Simulation summary

GaAlN₂ [R3̄m, #166], neutral Al vacancy defect, 32-atom cell, μ_i = μ_i(pure element)
functional: PBEsol
E_form: 7.40 eV

LiAg [P6₃/mmc, #194], (101̄0) surface plane, 12.7 Å thick
functional: revPBE
remark: doubtful: it includes the strain energy of another functional's geometry
γ_surf: 0.55 J/m2

GeSi₃ [P1, #1], neutral Ge vacancy defect (site 2 of 3), 24-atom supercell
functional: PBEsol
remark: doubtful: the cell, or its vacuum, may be too small for this result
calculated largest energy gap near the Fermi level: 0.210 eV
calculated HOMO-LUMO gap: 0.210 eV

Ti₂ZrCN₂ [P3m1, #156], B on the N site (next to 6 Ti), 25% B-doped
functional: r2SCAN
DOS near E_F (about ±0.4 eV): 0.304 states/eV per atom

ω-Ti, (112̄0) surface plane, 4.6 Å thick
functional: r2SCAN
remark: doubtful: it includes the strain energy of another functional's geometry
γ_surf: 2.17 J/m2
experimental value: Ti (phase not stated): mean surface energy 1.69 J/m² (at melting point)

WMo₂Se₆ [Cm, #8]
functional: PBE+D3(BJ)
V/N: 19.8 Å^3/atom

C [Fd-3m]
functional: MACE-MPA-0 (machine-learned potential)
bulk modulus K: 359 GPa
experimental value: bulk modulus 442 GPa (diamond, ultrasonic measurement)

Nb₄CoSi [P4/mcc, #124], (101) surface plane, 3.9 Å thick
functional: PBEsol
average nearest-neighbour interatomic distance: 2.482 Å
film thickness measured between the outermost atomic centers: 2.610 Å
shortest interatomic distance: 2.341 Å

Cu2Al3 [P-3m1], neutral C interstitial, 30-atom cell, Al-rich
functional: MACE-MPA-0 (machine-learned potential)
E_form: 1.99 eV

La₃CuGeSe₇ [P6₃, #173], P on the Se site (site 1 of 3), site fraction 1/14
functional: PBEsol
calculated largest energy gap near the Fermi level: 1.047 eV
calculated HOMO-LUMO gap: 0.000 eV
experimental value: undoped La3CuGeSe7 (hexagonal, P63): band gap 2.0 eV (approximate value)

Ba₃HfTi₂O₉ [Pmm2, #25], Pb on the Ba site (site 1 of 2), site fraction 1/6
functional: PBE
remark: doubtful
ΔE_sub: 4.03 eV

spinel ZnGa2O4 [Fd-3m], neutral O vacancy, 28-atom cell
functional: PBEsol
calculated largest energy gap near the Fermi level: 1.188 eV
calculated HOMO-LUMO gap: 1.188 eV

Al₃GaTe₄, two-dimensional crystal
functional: PBE0@PBE
ionization potential: 5.59 eV

Na2Li4CdCl8 [I4/mmm], neutral Cd-on-Na antisite, 30-atom cell, from the pure elements
functional: PBE+D3
remark: doubtful: it includes the strain energy of another functional's geometry
E_form: 3.74 eV

TaMoSe₂S₂ [Cm, #8], two-dimensional crystal, 2 layers thick
functional: r2SCAN+rVV10
remark: doubtful
work function φ: 5.63 eV

SnSiGe₂ [I4̄2d, #122], neutral antisite Si on the Ge sublattice, (001)-oriented, in-plane biaxial strain of -3%, supercell size 32 atoms
functional: revPBE+D3(BJ)
calculated largest energy gap near the Fermi level: 0.406 eV
calculated HOMO-LUMO gap: 0.406 eV

HfSTe, Bi substituting for Te in a sheet, 25% Bi
functional: LDA
remark: doubtful
work function φ: 5.11 eV

HfZr [P6̄m2, #187]
functional: PBE
cell parameter a: 3.218 Å
unit-cell edge length c: 5.124 Å
mass density: 9.749 g/cm3
average nearest-neighbour interatomic distance: 3.165 Å
shortest interatomic distance: 3.165 Å

HfNbO₄ [I4₁/a, #88], (001) surface plane, 7.8 Å thick
functional: r2SCAN
work function φ: 3.57 eV

Mg₃Cd [Pm3̄m, #221], (111) surface plane, 7.5 Å thick
functional: LDA
remark: doubtful
DOS near E_F (about ±0.2 eV): 0.546 states/eV per atom

Ga₃As₂Sb [C2, #5], (100) surface plane, 12.4 Å thick
functional: PBEsol
ionization potential: 4.74 eV

BiSbSe₃ [Pnma, #62]
functional: PET-OMat-S (machine-learned potential)
formation energy per atom: -0.31 eV atom⁻¹

TiSb₂ [I4/mcm, #140], (101) surface plane, 4.4 Å thick
functional: r2SCAN
DOS near E_F (about ±0.2 eV): 0.919 states/eV per atom

MgZnO2 [P3m1]
functional: PBEsol
V/N: 11.8 Å^3/atom

ZrTiO₄ [Pmn2₁, #31], (100) surface plane, 5.8 Å thick
functional: PBEsol
ionization potential: 7.55 eV

Cu, neutral C interstitial, 27-atom supercell
functional: r2SCAN
largest displacement of a host atom: 0.107 Å

TiPt2Se6 [P-3m1], neutral Pt vacancy, 36-atom cell
functional: optB88-vdW
DOS near E_F (about ±0.4 eV): 0.408 states/eV per atom

In₃AlP₄ [Cm, #8]
functional: r2SCAN
hole conductivity effective mass (directional harmonic mean): 0.230 m_e

HfTiO4 [C2/m], (110) surface, 10.9 Å film
functional: PBEsol
calculated energy band gap: 3.28 eV
experimental value: HfTiO4 (orthorhombic, Pbcn): optical gap 3.42 eV (nanostructure, nanocrystalline sputtered film, allowed indirect transition, optical transmission)

LiSnNO [Pca2₁, #29]
functional: PBEsol
V/N: 12.9 Å^3/atom

HfSnC₂ [Cm, #8]
functional: PBE
V/N: 16.2 Å^3/atom

Ti3Ta3Ru4Cu2 [P-3m1], neutral Ru vacancy (8-fold site), 36-atom cell, from the pure elements
functional: PBE
E_form: 2.33 eV